Computed values

MVS run on AlBiO₆Zn₂ (R3, rhombohedral) finished: calculated lowest direct band-gap energy E_dir = 1.981 eV
evGW0@r2SCAN run on ordered In₀.₇₅Al₀.₂₅P₀.₅Sb₀.₅ (Cmm2, orthorhombic), on the lattice of In3AlP2As2 finished: calculated lowest direct band-gap energy E_dir = 1.070 eV
HSE06 run on In₄P₄SZn (R3m, rhombohedral) finished: calculated lowest direct band-gap energy E_dir = 1.374 eV
SCAN0 run on HfMgN₂ (R-3m, rhombohedral), at 10 GPa finished: calculated lowest direct band-gap energy E_dir = 4.492 eV
HSE06 run on Be2SnSiP4 (I-4) finished: calculated lowest direct band-gap energy E_dir = 1.910 eV
HSE06 run on SeO₃ (selenium trioxide) (P6₃22, hexagonal) finished: calculated lowest direct band-gap energy E_dir = 0.326 eV
HSE06 run on cubic dicalcium silicide finished: calculated lowest direct band-gap energy E_dir = 1.070 eV [experimental value: Ca2Si (Pnma): band gap = 0.9 eV (298 K, from conductivity slope or optical absorption edge, not stated which)]
HSE06 run on ordered Na₁.₅Li₀.₅Se (P-4m2, tetragonal) finished: calculated lowest direct band-gap energy E_dir = 3.252 eV
HSE12s run on RaAuSF (P4/nmm) finished: calculated lowest direct band-gap energy E_dir = 1.317 eV
r2SCAN+D3(BJ) run on BiSeBr (bismuth selenobromide) (P2₁/m, monoclinic), +2.25% shear strain between [010] and [100] finished: calculated lowest direct band-gap energy E_dir = 1.832 eV [experimental value: BiSeBr (Pnma): smallest direct gap = 1.54 eV (film, room-temperature photoluminescence peak)]
GLLB-SC run on MgSe₃Zn₂ (I-4m2, tetragonal) finished: calculated lowest direct band-gap energy E_dir = 2.974 eV
HSE06 run on AsFeSb (Pmn2₁, orthorhombic) finished: calculated lowest direct band-gap energy E_dir = 1.512 eV
HSE06 run on B₂S₆SiSr (P1, triclinic), on the lattice of BaB2SiS6 finished: calculated lowest direct band-gap energy E_dir = 3.985 eV
DD-RSH-CAM run on ZnMoO₄ (zinc molybdate) (P2/c, monoclinic), -1.5% biaxial strain in the (100) plane finished: calculated lowest direct band-gap energy E_dir = 4.797 eV [experimental value: unstrained ZnMoO4 (wolframite, P2/c): band gap = 3.22 eV]
HSE06 run on Br₆PRb (C2/m, monoclinic), +1.5% biaxial strain in the (001) plane finished: calculated lowest direct band-gap energy E_dir = 1.739 eV, strain energy Es = 0.291 meV per atom, average in-plane stress (σxx + σyy)/2 (tensile > 0) = 0.071 GPa
r²SCAN run on NbO₆ScSn₂ (Amm2, orthorhombic) finished: calculated lowest direct band-gap energy E_dir = 2.680 eV